Calculated properties

Na3ScThO5 (Cm, monoclinic)
functional: HSE
calculated minimum vertical gap between the valence and conduction bands: 5.78 eV

HfTa2B4 (Immm, orthorhombic)
functional: GGA-PBE
formation energy per atom: -0.89 eV per atom

CuAu-ordered CuInS2 (P-4m2)
functional: the RPA on formation and cohesion (on PBEsol's orbitals)
RPA atomization energy per atom: 3.34 eV per atom
E_f (RPA): -0.61 eV per atom
experimental value: CuInS2 (I-42d): formation enthalpy = -222 kJ/mol (give or take 0.034, from 902 to 1,110 K, by Knudsen-cell mass spectrometry)

Pb2SnGeTe4 (P4/mmm, tetragonal)
functional: r2SCAN+rVV10
density: 7.29 g/cm^3
decomposition energy (negative if stable): 56 meV per atom
cohesive energy Ec: 3.24 eV per atom
density of states at the Fermi energy: 0.01 per eV per atom

Mn6Sn2B (P-3m1, trigonal)
functional: r²SCAN
magnetization M: 0.00 μB per atom

ThGeF8 (Cm, monoclinic)
functional: r2SCAN+rVV10
formation energy per atom: -3.50 eV per atom

GdPdHg (P-62m)
functional: r²SCAN
cell volume per atom: 21.8 Å³/atom

vanadium phosphorus triselenide (P312, trigonal)
functional: r2SCAN+rVV10
cell volume per atom: 21.3 Å³/atom